Experimentally, unstrained LiTaO3 (R3c) has an electronic permittivity of 4.5 (single crystal, in the basal plane, 300 K, infrared reflectivity fit), a refractive index of 2.18 and a size of the birefringence of 0.006 (single crystal, at 589 nm).
Task: estimate the PBE result for ferroelectric lithium metatantalate (-1.2% biaxial strain in the (0001) plane).
Answer: lowest optical phonon at the zone centre (negative if imaginary) 139.8 cm⁻¹, mean electronic relative permittivity 5.079, long-wavelength refractive index (mean over directions) 2.254 and birefringence (extraordinary less ordinary index) 0.039

Task: estimate the PBE+D3(BJ) result for TiVS4 in P-3m1.
Answer: volume 17.0 Å³ per atom

Q: What does PBE give for BiS in Fm-3m?
A: The volume is 26.3 Å³ per atom.

Task: estimate the CHGNet 0.3.0+D3(BJ) (machine-learned potential) result for trigonal magnesium cadmium zinc selenide Mg2CdZn3Se6 in P3m1, No. 156 (+1% biaxial strain in the (11-20) plane, other dimensions held).
Answer: energy relative to the unstrained cell 1.839 meV/atom and mean in-plane stress, positive in tension 1.173 GPa

Experimentally, TiN (Fm-3m) at ambient pressure has a volume of 9.51 Å³/atom (diffraction).
Task: estimate the PET-OMAD-S (machine-learned potential) result for rock salt titanium(III) nitride (at 3 GPa).
Answer: volume 9.2 Å³ per atom

Q: What does PBEsol give for tetragonal calcium titanium zirconium oxide Ca2TiZrO6 in P4/mmm, No. 123?
A: The mean electron effective mass is 0.58 electron masses.

Q: What does optB88-vdW give for RuIr in R-3m (remark: doubtful: it includes the strain energy of another functional's geometry)?
A: The formation energy is -0.01 eV per atom.

Task: estimate the SevenNet-0 (machine-learned potential) result for cubic Pb2NaSe6I in Fm-3m, No. 225.
Answer: volume 29.2 Å³ per atom

As measured, LiZn (Fd-3m) has a volume of 15.14 Å³/atom (diffraction).
Task: estimate the PBE+D3 result for rhombohedral intermetallic LiZn in R-3m, No. 166.
Answer: volume 13.9 Å³ per atom

Task: estimate the PBEsol result for tetragonal SiGe3 in P-4m2, No. 115 (+1.2% biaxial strain in the (001) plane).
Answer: lattice constant a 4.025 Å, lattice constant c 5.555 Å, density 4.538 g/cm³, mean distance to the nearest neighbour 2.436 Å, shortest distance from Ge to its first shell of neighbours 2.427 Å and longest distance from Ge to its first shell of neighbours 2.464 Å

Q: What does PBEsol give for orthorhombic intermetallic AuPb4 in Ccce, No. 68 (+1.5% shear strain between [100] and [001])?
A: The mean distance to the nearest neighbour is 2.934 Å, the shortest distance from Pb to its first shell of neighbours is 2.927 Å and the longest distance from Pb to its first shell of neighbours is 3.007 Å.

Q: What does PBE+U give for monoclinic lanthanum manganese cobalt oxide LaMn6CoO12 in C2/m, No. 12?
A: The lattice constant a is 10.73 Å, the lattice constant b is 7.436 Å, the lattice constant c is 7.597 Å and the β of the conventional cell is 134.8 °.